First-principles data

| Crystal | Symmetry | System | Functional | Remark | Result | measured |
|---|---|---|---|---|---|---|
| tetragonal LuYAl₂O₆ (lutetium yttrium aluminum oxide) | P4/mmm | - | AM05 | - | directionally averaged hole effective mass (harmonic mean) 0.728 mₑ | - |
| orthorhombic Ba₃ZrTi₂O₉ (barium zirconium titanium oxide) | Cmm2 | - | LAK | - | effective mass of electrons 0.73 mₑ | - |
| monoclinic MgZn₇Te₈ (magnesium zinc telluride) | Pm | - | optB88-vdW | - | computed band gap Eg 1.26 eV | - |
| CdI2-type vanadium ditelluride | - | - | PBE+D3(BJ) | - | wavenumber of the lowest-lying optical phonon at the Brillouin zone centre (negative if imaginary) 108.7 cm^-1 | - |
| rhombohedral HgZnTe₂ (mercury zinc telluride) | R3m | in the unit cell of CdZnTe₂ | DFT-LDA | - | wavenumber of the lowest-lying optical phonon at the Brillouin zone centre (negative if imaginary) 27.71 cm^-1 | - |
| trigonal YVZr₂ intermetallic | P3m1 | in the unit cell of YHfZr₂ | r²SCAN | - | net magnetization 0.57 μB/atom | - |
| tetragonal Bi₂ClLaO₄ | P4/mmm | - | r²SCAN | without LO-TO splitting | highest-frequency Γ mode without LO–TO splitting 517 cm^-1 | - |
| σ-nickel(II) pyrophosphate | - | +1% biaxial strain parallel to (001) | GGA-PBEsol | not the ground state | average volume per atom 10.3 Å3/atom | unstrained Ni2P2O7 (P21/c): volume 10.42 Å³/atom (diffraction) |
| trigonal Pt₃Ni₅Si₄ (platinum nickel silicide) | P3m1 | - | GGA-PBEsol | - | average volume per atom 12.3 Å3/atom | - |
| BPO4 | I222 | -1.5% uniaxial strain along [100] | HSE06@PBE | - | computed minimum direct band gap 8.436 eV | - |
| tetragonal MnFeCo₃Pt₃ intermetallic | P4mm | - | PET-OMat-S (machine-learned potential) | - | formation energy from the elements -0.13 eV/atom | - |
| hafnium diselenide (HfSe₂) | - | atomically thin sheet, biaxial in-plane strain ε = +0.8% | HSE06@PBE | - | computed minimum direct band gap 2.434 eV | - |
| orthorhombic CsLuSn₂O₆ (cesium lutetium tin oxide) | Amm2 | external pressure of 1.5 GPa | HSE06@PBE | - | computed band gap Eg 2.74 eV | - |
| orthorhombic VWO₅ (vanadium tungsten oxide) | Pmc2₁ | - | GGA-PBEsol | - | mean density of states in a window of roughly ±0.4 eV centred on EF 0.329 states/eV per atom | - |
| CsBa2PI2 | P-6m2 | +1.12% shear strain between [0001] and [11-20] | PBE+D3 | - | strain energy per atom 0.198 meV atom⁻¹; shear stress 0.127 GPa | - |
| GeSb₂Se₄ | - | atomically thin sheet | GGA-PBEsol | - | computed band gap Eg 0.00 eV | - |
| CuPt-ordered AlAs₂Ga | R3m | -3% [11̄00] uniaxial strain | GGA-PBE | - | average transverse strain 0.740 % | - |
| cassiterite (stannic oxide) | - | - | DFT-LDA | without LO-TO splitting | highest-frequency Γ mode without LO–TO splitting 748 cm^-1 | highest zone-centre phonon 782 cm⁻¹ (rutile, single crystal, B2g, Raman active) |
| CdHgSeTe | R3m | +3% biaxial strain in the (0001) plane | HSE06+D3(BJ) | - | computed minimum direct band gap 0.331 eV | - |
| trigonal Al₄ZrC₄ (aluminum zirconium carbide) | P3̄m1 | - | GGA-PBE | - | average volume per atom 11.9 Å3/atom | - |
| rhombohedral cadmium(II) iodide (CdI₂) | R3̄m | - | SCAN | - | computed minimum direct band gap 2.467 eV | CdI2 (P63mc): smallest direct gap 3.8 eV (at an unstated temperature, by optical reflectivity, on a single crystal) |
| trigonal Al₄SSe₃ | P3m1 | - | MACE-MPA-0+D3(BJ) (machine-learned potential) | - | bulk modulus B0 39 GPa | - |
| cubic MgAgZnSi (magnesium silver zinc silicide) | F4̄3m | - | optB88-vdW | - | mean density of states in a window of roughly ±0.2 eV centred on EF 0.452 states/eV per atom; mean Fermi speed 9.374 10⁵ m/s | - |
| rock salt cesium fluoride | Fm3̄m | +1.5% biaxial strain parallel to (001) | GGA-PBEsol | - | average volume per atom 27.0 Å3/atom | unstrained CsF (Fm-3m): volume 27.11 Å³/atom (diffraction) |